When 4H-SiC (P63mc) is calculated with RPBE+D3, the computed direct gap Eg,dir is 3.349 eV. Measurements on SiC (3C, F-43m) find a smallest direct gap of 5.8 eV (X5v-X1c critical point transition, assigned with band calculation, reflectivity). When NbCo2Pt (P4/mmm) (-2% strain applied along the [110] axis) is calculated with PET-OMat-S (machine-learned potential), the total energy per atom referenced to zero strain is 6.008 meV atom⁻¹ and the uniaxial stress σ (positive in tension) is -7.326 GPa. When Ca2CoAg (P4/mmm) (biaxially strained by -1% in the (001) plane) is calculated with DFT (PBEsol), the magnetic moment per atom is 0.2 Bohr magnetons per atom. When InGaN2 (P3m1) (-1% biaxial strain in the (0001) plane) is calculated with HSE06@PBE, the computed VBM–CBM gap is 1.4 eV. Experiment gives In0.5Ga0.5N (alloy, wurtzite, P63mc) a band gap of 1.75 eV (film, 295 K, optical absorption).